DFT results

* Ti2ZrSi3O12 (space group P1): PBE (remark: doubtful: it includes the strain energy of another functional's geometry) formation energy -2.9 eV/atom
* Mo3WS8 (space group Pmm2), biaxial ε_∥ = +1%, (010) plane: PBE+D3(BJ) directional harmonic mean hole mass ⟨1/m_h*⟩⁻¹ 0.645 m0, ΔE vs. the undeformed cell 2.772 meV atom⁻¹, mean in-plane stress σ_∥ (positive = tensile) 2.747 GPa
* InGa2P3 (space group P3m1): PBE lattice parameter a 3.999 angstrom, c-axis lattice parameter 9.833 angstrom, mass per unit volume 4.234 g/cm3, mean nearest-neighbour distance 2.411 angstrom, minimum first-shell distance around Ga 2.374 angstrom, longest center-to-vertex distance in the Ga coordination polyhedron 2.431 angstrom
* ZnMgO2 (space group P3m1), biaxial ε_∥ = +1%, (0001) plane: CHGNet 0.3.0 (machine-learned potential) cell volume per atom 12 A^3/atom
* Sn2Au2CuMn3 (space group Amm2), +2% uniaxial strain parallel to [100]: vdW-DF-C09 density of electronic states g(E) within roughly 0.2 eV on either side of the Fermi level 0.748 states/eV per atom, near-E_F spin polarization -32.59 %, largest atomic spin magnetic moment 3.222 μB, ΔE vs. the undeformed cell 2.902 meV atom⁻¹, axial stress under uniaxial loading (tensile positive) 2.138 GPa
* Ti2CSn MAX phase (space group P6_3/mmc): PET-MAD-S 1.6 (machine-learned potential) (remark: without LO-TO splitting) highest-frequency Γ mode without LO–TO splitting 567 cm⁻¹
* AlGa3P3As (space group P3m1): PET-MAD-S 1.6 (machine-learned potential) cell volume per atom 21 A^3/atom
* ZrAl2PbO6 (space group I-42m): PBEsol cell volume per atom 10 A^3/atom
* In2Ba6NF (space group Fm-3m), -2.4% uniaxial strain parallel to [001]: AM05 density of electronic states g(E) within roughly 0.2 eV on either side of the Fermi level 0.870 states/eV per atom
* Si2N2O (space group Cmc21): HSE06@PBE calculated E_g (direct) 6.396 eV
* VWS4 (space group P-6m2), biaxial ε_∥ = +3%, (10-10) plane: r2SCAN+rVV10 magnetic moment 0.2 μB per atom
* CsLiO (space group P63/mmc): MACE-MPA-0 (machine-learned potential) (remark: without LO-TO splitting) highest-frequency Γ mode without LO–TO splitting 465 cm⁻¹
* zinc-blende GaSb (space group F-43m), +1% biaxial strain in the (001) plane: PBEsol (remark: without LO-TO splitting) highest-frequency Γ mode without LO–TO splitting 218 cm⁻¹; vs observed: GaSb (F-43m): highest zone-centre phonon = 226 cm⁻¹ (by Raman scattering, on a bulk sample)
* MnMg6LiO8 (space group P4/mmm): HSE06 largest atomic spin magnetic moment 3.345 μB
* CrMo2TaN4 (space group P3m1), under 3 GPa: PBEsol (remark: doubtful) cell volume per atom 10 A^3/atom
* perovskite VSrO3, biaxial ε_∥ = -1.5%, (110) plane: LDA density of electronic states g(E) within roughly 0.2 eV on either side of the Fermi level 0.326 states/eV per atom